Calculated properties

Mg2Ga2Se5 [P-3m1] | r2SCAN+D4 | volume per atom: 23 Å3/atom
Cu3Sc3SeS5 [P31m] | DFT-PBEsol | volume per atom: 21 Å3/atom
GaAlNAs [Pmn21] | DFT-HSE06 | volume per atom: 16 Å3/atom
HfMoGe [Pnma], +0.5% equibiaxial strain in (010) | HISS | volume per atom: 17 Å3/atom
ZrTiPd2Cu2In2 [P-4m2] | DFT-HSE06 | volume per atom: 16 Å3/atom
Hf3S3Se2Te [R3] | optB88-vdW | volume per atom: 25 Å3/atom
LiAlSn2O6 [R3] | DFT-r2SCAN | volume per atom: 11 Å3/atom
ZnAl2S4 [P-42m] | MS2 | volume per atom: 20 Å3/atom [expt.: ZnAl2S4 (Fd-3m): volume = 17.88 Å³/atom (diffraction)]
BaAu2Ga2 [I4/mmm] | vdW-DF2 | volume per atom: 27 Å3/atom
SiTe [Cmc21] | rev-vdW-DF2 | volume per atom: 28 Å3/atom
MgZr3C [Pm-3m] | PET-MAD-S 1.6 (machine-learned potential) | volume per atom: 19 Å3/atom
AuIn2 [Fm-3m] | r2SCAN-L | volume per atom: 25 Å3/atom [expt.: volume = 22.91 Å³/atom (diffraction)]
Rb3KCu4O4 [Imm2] | DFT-HSE06 | volume per atom: 24 Å3/atom
CaY2InS [P4/mmm] | MS0 | volume per atom: 28 Å3/atom
MgYZn2Al [I-4m2] | r2SCAN+SOC | volume per atom: 19 Å3/atom
Au3In [Pmmn], -1.5% biaxial strain in the (001) plane | MACE-MPA-0 (machine-learned potential) | volume per atom: 19 Å3/atom [expt.: unstrained Au3In (Pmmn): volume = 17.98 Å³/atom (diffraction)]
RbAuTeSe2 [C2/c] | r2SCAN+D3(BJ)-ATM | volume per atom: 32 Å3/atom
Co2Al2Si [P-3m1], -2% uniaxial deformation along [0001] | DFT-PBEsol | volume per atom: 12 Å3/atom
Hf4InB2P [P-6m2] | DFT-r2SCAN | volume per atom: 18 Å3/atom
HfNb2Mo [Immm] | PET-MAD-S 1.6 (machine-learned potential) | volume per atom: 18 Å3/atom
MgCu4Te2Se3 [P1] | DFT-PBEsol | volume per atom: 23 Å3/atom
Bi4O7 [P-1], -2% biaxial strain in the (001) plane | DFT-PBEsol | volume per atom: 15 Å3/atom [expt.: unstrained Bi4O7 (P-1): volume = 15.47 Å³/atom (diffraction)]
Ba2CaMgZn2Se6 [C2/m] | PET-OMat-S (machine-learned potential) | volume per atom: 27 Å3/atom
HfSnPtSe6 [R3], +1.2% equibiaxial strain in (0001) | rVV10 | volume per atom: 26 Å3/atom